Calculations on ordered InCl0.75Br0.25 in P4/mmm with optB88-vdW yield a mean atomic volume of 28.4 Å³/atom.
Calculations on L12 AgAu3 in Pm-3m (+0.5% biaxial strain in the (001) plane) with SevenNet-l3i5 (machine-learned potential) yield an E_strain of 0.180 meV atom⁻¹ and a mean in-plane normal stress in the tension-positive convention of 0.313 GPa.
Calculations on a two-dimensional structure of ordered InCl0.5Br0.5 (+3% biaxial strain in its plane) with r2SCAN yield an electron band mass of 0.39 m0.
With PBE, we obtain for CSi3 in P-4m2 an elastic constant C44 of 111.1 GPa.
With r2SCAN, we obtain for In3Ga4Sb2As5 in R3m a formation energy from the elements of -0.31 eV per atom.
Calculations on CdBr2 in P-3m1 with PBE+D3(BJ) yield a density ρ of 5.168 g/cm³, an average nearest-neighbor distance ⟨d_NN⟩ of 2.800 angstrom, a lattice parameter a of 4.005 angstrom, a lattice constant c of 18.89 angstrom and an avg. NN distance at the Br site (3 neighbors) of 2.800 angstrom. In the lab, CdBr2 (C19, R-3m) shows a density of 5.192 g/cm³.
Calculations on ordered Si0.125Ge0.875 in P-43m with r2SCAN yield a mean atomic volume of 22.5 Å³/atom.
Calculations on GeBi4Te7 in P-3m1 with PBE0@PBE yield a theoretical E_g^dir of 1.129 eV. Measurements on it find a band gap of 0.17 eV (layered, alternating Bi2Te3 quintuple and GeBi2Te4 septuple layers, PbBi4Te7 type, single crystal, 23 K, ARPES).
Calculations on WMoGeSi3 in Pm (-2% biaxial strain in the (001) plane) with PBEsol yield a mean atomic volume of 13.3 Å³/atom.
Calculations on AlB3N4 in Pmm2 with PBE+D3(BJ) yield a mean atomic volume of 10.3 Å³/atom.
With PBEsol, we obtain for GeZrO4 in Cmmm a density ρ of 5.682 g/cm³, an average nearest-neighbor distance ⟨d_NN⟩ of 1.940 angstrom, a lattice parameter a of 6.530 angstrom, a b lattice parameter of 6.672 angstrom, a lattice constant c of 3.057 angstrom and an avg. NN distance at the Ge site (6 neighbors) of 1.935 angstrom.
Calculations on a sheet of NbMoO4 (+1.2% biaxial strain in its plane) with PBEsol yield a WF of 7.33 eV.
Calculations on a sheet of Nb2Se3Te (+3% biaxial strain in its plane) with PBE yield an average nearest-neighbor distance ⟨d_NN⟩ of 2.661 angstrom, a geometric thickness (center to center of the outermost atoms) of 3.515 angstrom, a min. Se–1NN distance of 2.614 angstrom and a maximum distance from Se to its first-shell neighbors of 2.658 angstrom.
With PBEsol, we obtain for RuFeTe4 in P2/m (+1% uniaxial strain along [010]) an E_strain of 1.108 meV atom⁻¹ and a σ (uniaxial, tension positive) of 1.673 GPa.
With LDA+SOC, we obtain for a sheet of LiBiBr4 (+1% biaxial strain in its plane) an electron band mass of 0.49 m0.
With PET-OMAD-S (machine-learned potential), we obtain for TaW2N3 in P-6m2 (+2% biaxial strain in the (0001) plane) a mean atomic volume of 10.5 Å³/atom.
Calculations on MnO2 in Pnnm with LAK yield a theoretical bandgap of 0.54 eV. Measurements on MnO2 (β, P42/mnm) find a band gap of 0.26 eV.
With vdW-DF-cx, we obtain for a two-dimensional structure of Tl4O3 (+1% biaxial strain in its plane) an IP of 4.54 eV.
With PBE, we obtain for VHfTaC3 in P-3m1 a mean atomic volume of 11.0 Å³/atom.
With PBEsol, we obtain for TiGeSi in F222 a formation energy from the elements of -0.57 eV per atom.
Calculations on Sr2Fe2O5 in P4/mmm with SevenNet-l3i5 (machine-learned potential) yield a bulk modulus B of 114 GPa.
With PW91, we obtain for tetragonal PbTiO3 in P4mm (+1.6% uniaxial strain along [001]) a mean atomic volume of 14.1 Å³/atom. Experimentally, unstrained PbTiO3 (P4mm) has a volume of 12.68 Å³/atom (298 K, diffraction).
Calculations on TiBiFe2O6 in R3 (-3% biaxial strain in the (11-20) plane) with SCAN yield an electronic density of states near the Fermi level (within about 0.2 eV) of 0.538 states/eV per atom, an electron spin polarization in an energy window around E_F of 0.15 % and a maximum local spin moment of 3.830 μ_B.
With RPBE, we obtain for MnFeCoPd in Pmm2 (on the lattice of MnFeCoNi) a net spin moment of 0.00 μB per atom.
With PBE, we obtain for Ir2NiCoAl8 in C222 a mean atomic volume of 15.3 Å³/atom.
Calculations on CdSiSeTe2 in R3m (-3.6% biaxial strain in the (0001) plane, other dimensions held) with rVV10 (remark: doubtful: the k-mesh, or the interpolation on it, may be too coarse) yield an electronic density of states near the Fermi level (within about 0.2 eV) of 0.443 states/eV per atom.
Calculations on In3PAsSb in Cm with PBE yield a min. P–1NN distance of 2.591 angstrom and a maximum distance from P to its first-shell neighbors of 2.641 angstrom.
Calculations on CsCl-type AgCl with WC yield a mean atomic volume of 18.5 Å³/atom. As measured, AgCl (Fm-3m) has a volume of 21.33 Å³/atom (diffraction).
Calculations on a sheet of PdTe2 (+1% biaxial strain in its plane) with HSE06@PBE yield a theoretical bandgap of 1.83 eV.
With GLLB-SC, we obtain for Ge4SSe2Te in Pm (+1.5% uniaxial strain along [010]) a harmonic average of the effective mass of holes over crystal directions of 0.344 m0.
With PBEsol, we obtain for Ta2Mo2Co11Ni in Amm2 (-2.25% biaxial strain in the (001) plane) a mean atomic volume of 11.0 Å³/atom.
With LDA, we obtain for CuMgS2 in P-4m2 a wavenumber of the lowest-lying optical phonon at the Brillouin zone centre (negative if imaginary) of 89.06 cm^-1.